First-principles data

Q: What does PET-OMat-S (machine-learned potential) give for Sc5FeAg4 (P4/mmm)?
A: The GH is 32.81 GPa, the VRH Young's modulus is 87.09 GPa, the c11 is 120.5 GPa, the c12 is 61.15 GPa, the c13 is 71.11 GPa and the c33 is 108.0 GPa.

Q: What does r2SCAN give for Cs2MgSnSe4 (I-42m)?
A: The B0 is 21 GPa.

Q: What does PBEsol give for aluminium tetraoxycarbide (Al4CO4) (Cmc21) (-1% biaxial strain in the (001) plane)?
A: The effective mass of electrons is 0.39 mₑ.

Q: What does r2SCAN give for MoRh (P4/mmm) (-2.4% biaxial strain in the (001) plane, other dimensions held)?
A: The electronic density of states near the Fermi level (within about 0.2 eV) is 0.481 states/eV per atom, the mean Fermi speed is 7.933 10⁵ m/s, the E(ε) − E(0) is 37.01 meV atom⁻¹ and the mean in-plane normal stress in the tension-positive convention is -18.02 GPa.

Task: estimate the LDA result for CoNi4 (I4/mmm).
Answer: lowest optical phonon frequency at Γ (imaginary shown as negative) 138.2 cm⁻¹

Task: estimate the mBJ result for hafnium(IV) silicate (HfSiO4) (Cmmm) (on the lattice of TiSiO4).
Answer: effective mass of electrons 0.70 mₑ

In experiments on CO2 (Pa-3), the volume is 14.82 Å³/atom (150 K, diffraction).
Task: estimate the LDA result for carbon dioxide (CO2) (P42/mnm) (started as P41212).
Answer: cell volume per atom 12 Å³/atom

Experiment gives unstrained WC (P-6m2) a volume of 10.38 Å³/atom (300 K, diffraction).
Task: estimate the HSEsol result for hexagonal tungsten monocarbide (P-6m2) (+1.2% uniaxial strain along [1-100]).
Answer: cell volume per atom 10 Å³/atom

Task: estimate the PBEsol result for NiTiSi4 (F222) (on the lattice of TiNiGe4).
Answer: electronic density of states near the Fermi level (within about 0.2 eV) 0.547 states/eV per atom

Task: estimate the r2SCAN result for Ga6Ba5 (P-6m2).
Answer: formation energy per atom -0.5 eV per atom

Task: estimate the r2SCAN result for Ga4P3As (R3m).
Answer: formation energy per atom -0.5 eV per atom

Q: What does PBEsol give for BiScO3 (Cc)?
A: The unit-cell edge length a is 9.823 Å, the b-axis length is 5.781 Å, the unit-cell parameter c is 10.01 Å, the mass per unit volume is 7.439 g/cm³, the mean nearest-neighbour (NN) spacing is 2.104 Å and the interaxial angle β in the conventional cell is 108.5 deg.

Q: What does CHGNet 0.3.0 (machine-learned potential) give for PbNiNa2O4 (P2/m)?
A: The lowest optical phonon frequency at Γ (imaginary shown as negative) is 100.5 cm⁻¹.

Q: What does MACE-MPA-0 (machine-learned potential) give for ReCsCl6 (R-3m)?
A: The c11 is 18.34 GPa, the c12 is 7.86 GPa, the c13 is 2.93 GPa, the c33 is 23.43 GPa and the c44 is -0.48 GPa.

Q: What does LDA give for FeBr4 (I-42m)?
A: The magnetization M is 0.8 μB per atom.

Q: What does r2SCAN give for PdSrBr6 (R-3m)?
A: The formation energy per atom is -1.2 eV per atom.